formula  symmetry  case  expt.  method  remark  E_vac − E_CBM [eV]
orthorhombic Zn₃SO₂(110)  Cmc2₁, No. 36  10.4 Å thin film  -  PBE  -  4.68
B1 lithium chloride(110)  -  14.3 Å thin film  -  HSE06@PBE  -  1.31
B1 sodium fluoride(110)  -  11.3 Å thin film  -  r2SCAN  -  0.75
monoclinic BiSb₃STe₅  Cm, No. 8  2D sheet, 1-layer slab  -  PBE+D3(BJ)  doubtful  3.96
orthorhombic InGa₂As₃(010)  Imm2, No. 44  18.7 Å thin film  -  r2SCAN  -  4.35
beta-NaFeO2-type zinc germanium dinitride(100)  -  13.6 Å thin film  -  HSE06@PBE  -  4.03
α-cristobalite silicon(IV) oxide(100)  P4₁2₁2, No. 92  10.2 Å thin film  SiO2 (amorphous): electron affinity = 0.9 eV (298 K)  PBE  -  4.81
tetragonal YPaO₄(110)  I4₁/amd, No. 141  7.5 Å thin film  -  PBEsol  -  1.97
CuPt-ordered InGaP2  R3m  (11-20) surface, 8.0 Å film  -  PBE+D3  -  3.98
GaAlN₂  -  (100)-oriented film, thickness ≈ 10 Å, indexed as {11-20} in the underlying hexagonal cell  -  PBE+D3  -  3.53
tetragonal silver gallium disulfide(110)  -  8.0 Å thin film  -  HSE06@PBE  -  3.91
rhombohedral Ga₂NAs(112̄0)  R3m, No. 160  7.1 Å thin film  -  PBEsol  -  4.41
boron nitride  -  (101̄0)-oriented film, thickness t ≈ 9 Å  -  BLYP  -  2.22
monoclinic yttrium orthotantalate(010)  P2/c, No. 13  16.1 Å thin film  -  PBE0@PBE  -  2.32
monoclinic In₂SeS  Pm, No. 6  2D sheet, 1-layer slab  -  r²SCAN+D3(BJ)  -  4.24
InGaSTe  -  2D sheet  -  LDA  doubtful  3.76
β-Ga2O3  C2/m  (100) surface, 18.2 Å film  electron affinity = 4 eV (single crystal, (100) face, photoemission spectroscopy)  PBE  -  4.99
tetragonal lithium calcium orthosilicate(100)  I4̄2m, No. 121  12.6 Å thin film  -  r2SCAN  -  2.72
matlockite-type BaFI(100)  P4/nmm, No. 129  13.8 Å thin film  -  PBEsol  -  1.44
trigonal HgZnSSe(112̄0)  P3m1, No. 156  4.0 Å thin film  -  HSE06  -  3.43
aluminium arsenide  -  (110)-oriented film, thickness t ≈ 12 Å  -  PBE  -  4.30
monoclinic germanium monophosphide  C2/m, No. 12  2D sheet, 2L  -  PBE+D3(BJ)  -  4.21
monoclinic WMoO₆  Pm, No. 6  2D sheet, 2L  -  HSE06@PBE  doubtful  7.73
Sn₂S₃Se  -  2D sheet  -  SCAN  -  5.21